Calculated properties

Within HSE06, GaSb is found to have a theoretical lowest direct bandgap of 0.818 eV. Experiment gives it a band gap of 0.67 eV (298 K).
Within M06-2X, Ga2Al2N3As in Cmm2 is found to have a theoretical lowest direct bandgap of 2.858 eV.
Within HSE06, Zn2HfO4 in Cmmm is found to have a theoretical lowest direct bandgap of 4.050 eV.
CdZnSSe in P3m1 (-0.8% biaxial strain in the (0001) plane) was studied in TASK, where its theoretical lowest direct bandgap equals 2.633 eV. When Cd0.5Zn0.5S0.5Se0.5 (wurtzite, P63mc) is measured, the band gap is 2.45 eV (film, 300 K, optical transmission).